Simulation summary

- Ca<sub>3</sub>N<sub>2</sub> (calcium nitride) (No. 12): PET-MAD-S 1.6 (machine-learned potential) volume per atom 17.1 Å³/atom
- Mg<sub>2</sub>SiO<sub>4</sub> (magnesium orthosilicate) (No. 164), silicon-site niobium, 1-in-6 replacement: PBEsol (remark: doubtful: the run may have ended in a false, metastable or unconverged electronic or spin state) ΔE<sub>sub</sub> 3.21 eV
- Au5Cu4Ge (P4/mmm), (101) surface, 12.2 Å film: r2SCAN E<sub>surf</sub> 1.12 J/m²
- CsRb<sub>3</sub>Ca<sub>2</sub>H<sub>8</sub> (No. 38): PBEsol computed electronic band gap 2.85 eV
- Pt<sub>5</sub>NiCu<sub>4</sub> (No. 123): r2SCAN net magnetization 0.20 Bohr magnetons per atom
- Sc<sub>2</sub>Nb<sub>3</sub>C<sub>4</sub> (No. 12): r2SCAN a-axis lattice constant 10.58 Å, lattice parameter b 3.180 Å, lattice constant c 7.918 Å, calculated density 5.940 g cm⁻³, mean nearest-neighbour (NN) spacing 2.185 Å, β (conventional cell) 119.1 degrees
- Rb2PdCl3I (Amm2), (110) surface, 4.1 Å film: r2SCAN CBM depth below vacuum 3.76 eV
- SrFeO<sub>6</sub>I (No. 149): HISS (remark: not the ground state) CBM effective mass 0.96 m_0
- InGeBr<sub>3</sub> (No. 148): optB88-vdW (remark: doubtful: it includes the strain energy of another functional's geometry) formation energy -0.89 eV atom⁻¹
- AuCoS<sub>2</sub> (No. 166), (10-10) slab, 5.7 Å thick film: PBEsol+DMFT long-time d-shell moment in the paramagnet (maximum over sites) 0.271 Bohr magnetons, instantaneous d-shell moment (maximum over sites) 1.405 Bohr magnetons, quasiparticle mass enhancement factor m*/m<sub>b</sub> 1.329
- Sc<sub>2</sub>PdCuAl<sub>4</sub> (No. 38), (110) slab, 8.8 Å thick film: r2SCAN+rVV10 work function φ 4.40 eV
- SrHOI (Pnma), (010) surface, 4.2 Å film: HSE06 computed electronic band gap 5.08 eV
- Ba4Ca2FeRuSe12 (C2/m): HSE06 net magnetization 0.20 Bohr magnetons per atom
- Ag2WO4 (Pnnm), Cd substituting for Ag (site 3 of 4), 1 in 16: PBEsol computed width of the largest electronic gap close to E<sub>F</sub> 1.019 eV, computed HOMO-LUMO gap 0.000 eV; vs experiment: undoped Ag2WO4 (Fd-3m): band gap 3.21 eV (powder, diffuse reflectance)
- FeSeO<sub>4</sub> (iron(II) selenate) (No. 31), oxygen-site nitrogen (site 1 of 3), 12.5% N doping: GW (G0W0 from HSE06) (remark: not the ground state; doubtful) computed width of the largest electronic gap close to E<sub>F</sub> 2.329 eV, computed HOMO-LUMO gap 2.329 eV
- RhSn<sub>2</sub> (No. 225), tin-site aluminum, 1-in-16 replacement: HSE06 ΔE<sub>sub</sub> -0.22 eV